DFT results

[r2SCAN+D3(BJ)] SiP₂O₆F₂ (#147), biaxially strained by +1.5% in the (0001) plane: atomic volume = 11.3 Å³/atom
[mBEEF] zinc-blende MgSe (F-43m): direction-averaged hole mass m_h (harmonic mean) = 0.630 m₀
[HSE06+D3] C₂HgN₂ (#122), pressure: 2 GPa: unit-cell edge length a = 9.309 Å, lattice constant c = 8.502 Å, density = 4.555 g/cm3, mean nearest-neighbour (NN) spacing = 1.330 Å, d_min(N–first shell) = 1.154 Å, largest N–ligand distance in the first coordination shell = 1.154 Å; vs measured: C2HgN2 (I-42d) at ambient pressure: a = 9.693, c = 8.896 Å (single crystal), density 3.996 g/cm³
[DFT-LDA] Al₇As₄Sb₃ (#146): ΔH_f = -0.34 eV per atom
[PET-MAD-S 1.6 (machine-learned potential)] Mg4TeSeS10 (P-1): atomic volume = 21.5 Å³/atom
[LDA (VWN)] PbHfS3 (Pm-3m) (remark: doubtful): direction-averaged hole mass m_h (harmonic mean) = 0.767 m₀
[GGA-PBEsol] Sc₂CuAl₃ (#156): D(E) averaged from about 0.2 eV below to about 0.2 eV above E_F = 0.605 states/eV per atom, Voigt–Reuss–Hill shear modulus = 58.43 GPa, aggregate Young's modulus Y (VRH) = 142.8 GPa, single-crystal elastic constant C11 = 194.5 GPa, single-crystal elastic constant C12 = 54.32 GPa, single-crystal elastic constant C13 = 58.70 GPa
[HSE] C5Cl3MnO5Sn (P21/c), -2% biaxial strain in the (001) plane: theoretical E_g = 4.70 eV
[CHGNet 0.3.0 (machine-learned potential)] orthorhombic tritantalum pentanitride: atomic volume = 13.0 Å³/atom; vs measured: volume 12.73 Å³/atom (diffraction)
[r²SCAN] chalcopyrite CdSnAs2 (I-42d), -1.5% biaxial strain in the (001) plane: perpendicular strain ε_⊥ along the (001) normal = 1.780 %
[GGA-PBEsol] cubic LaMn₇O₁₂: D(E) averaged from about 0.4 eV below to about 0.4 eV above E_F = 0.440 states/eV per atom, spin polarisation in the vicinity of the Fermi level = -21.18 %, largest atomic spin magnetic moment = 3.766 μ_B; vs measured: LaMn7O12 (C2/m): ordered moment 3.86 μB (for Mn, the largest, on the A-site manganese, at 1.5 K, by neutron diffraction, on a powder)
[DFT-LDA] open-framework Si (Si24) (Cmcm), +0.8% uniaxial strain along [001]: direction-averaged hole mass m_h (harmonic mean) = 0.294 m₀; vs measured: unstrained Si (diamond, Fd-3m): hole mass 0.5 m_e (298 K)
[r²SCAN] Y₂SbTe (#227): D(E) averaged from about 0.4 eV below to about 0.4 eV above E_F = 0.392 states/eV per atom, ΔE relative to the R3̄m configuration = -0.020 meV/atom
[vdW-DF2] antipolar orthorhombic zirconium oxide, biaxially strained by -0.8% in the (001) plane: theoretical E_g = 3.78 eV; vs measured: unstrained ZrO2 (phase not stated): band gap 5.7 eV (approximate)
[GGA-PBEsol] Pb3Ge5Se2Te6 (Cm), +0.5% uniaxial strain along [100]: theoretical minimum direct band gap = 0.267 eV
[r2SCAN+D3(BJ)] carbon diselenide (#136) (remark: doubtful): effective mass of electrons = 1.07 m₀
[GGA-PBEsol] W₇Co₆ (#166): D(E) averaged from about 0.4 eV below to about 0.4 eV above E_F = 0.892 states/eV per atom
[r²SCAN] O'3-sodium nickelate: unit-cell edge length a = 5.325 Å, unit-cell parameter b = 2.828 Å, lattice constant c = 5.537 Å, density = 4.843 g/cm3, mean nearest-neighbour (NN) spacing = 2.001 Å, cell angle beta (conventional cell) = 110.8 degrees; vs measured: a = 5.321, b = 2.844, c = 5.582 Å (powder diffraction, on the paper's own axes), density 4.72 g/cm³ (monoclinic low-temperature form)
[GGA-PBEsol] ScRh₄Al₃ (#166): minimum optical phonon frequency ω_min at the Γ point (imaginary modes negative) = 136.6 cm⁻¹
[GGA-PBEsol] LiLu2NbO6 (P21/c): static dielectric constant κ = 37.6
[HSE] Li2HPS4 (P1), -1% uniaxial strain along [100]: lattice constant c = 6.380 Å, density = 1.894 g/cm3, mean nearest-neighbour (NN) spacing = 1.946 Å, mean transverse normal strain = 0.403 %
[GGA-PBEsol] FeCoSi (#62), biaxially strained by +2.4% in the (010) plane: net magnetic moment μ = 0.66 μ_B/atom
[HSE06+D3(BJ)] carbon (#139): atomic volume = 7.0 Å³/atom; vs measured: C (Fd-3m): volume 5.67 Å³/atom (323 K, diffraction)
[GGA-PBEsol] Ti₂InN MAX phase: theoretical E_g = 0.00 eV; vs measured: band gap 0 eV (Cr2AlC type, a metal, no gap)